Computed values

| formula | space group | theory | average volume per atom [Å³ per atom] | expt. |
|---|---|---|---|---|
| Al₂GaInSb₄ | Pmm2 | MACE-MPA-0 (machine-learned potential) | 31.3 | - |
| W2MoSi6 | C222 | SevenNet-l3i5 (machine-learned potential) | 13.6 | - |
| MgZr2TiBi2 | Immm | DFT-PBE | 23.1 | - |
| alpha-Ga₂O₃ | R3̄c | DFT-PBE | 10.1 | Ga2O3 (C2/m): volume 10.44 Å³/atom (273 K, diffraction) |
| CGeSiSn | P3m1 | DFT-PBEsol | 18.3 | - |
| Au₂O₄Sr | I4₁/a | MACE-MPA-0 (machine-learned potential) | 14.7 | volume 13.88 Å³/atom (diffraction) |
| CrNa₂O₄ | Cmcm | PET-MAD-S 1.6 (machine-learned potential) | 13.5 | volume 13.84 Å³/atom (diffraction) |
| ordered AlSe₀.₅S₀.₅ | P3̄m1 | PET-OMAD-S+D3(BJ) (machine-learned potential) | 21.9 | - |